With GGA-PBEsol, we obtain for rhombohedral ordered Mg0.5Zn0.5Se (R3m) a static dielectric constant κ of 9.
With GGA-PBEsol, we obtain for cubic rubidium lithium yttrium fluoride Rb2LiYF6 (Fm-3m) a static dielectric constant κ of 10.
Calculations on cubic cesium strontium calcium hydride Cs2SrCaH6 (Fm-3m) with GGA-PBEsol yield a static dielectric constant κ of 12.
With GGA-PBEsol, we obtain for orthorhombic scandium silver tin sulfide ScAgSnS3 (Cmc2_1) a static dielectric constant κ of 27.
As measured, unstrained Pb2O3 (P21/c) has a static permittivity of 15 (powder, 300 K, dielectric measurement). With r²SCAN, we obtain for Pb2O3 (P21/c) (+2% uniaxial strain along [100]) a static dielectric constant κ of 27.
Calculations on cubic magnesium cadmium aluminum oxide MgCdAl4O8 (F-43m) with PBEsol+D4 yield a static dielectric constant κ of 9.
With GGA-PBEsol, we obtain for monoclinic cesium iodide CsI2 (C2/m) ((100) in-plane biaxial strain of -1%) a static dielectric constant κ of 11.
Calculations on orthorhombic barium radium selenide BaRaSe2 (Pmmm) ((3,3) superlattice) with GGA-PBEsol yield a static dielectric constant κ of 14.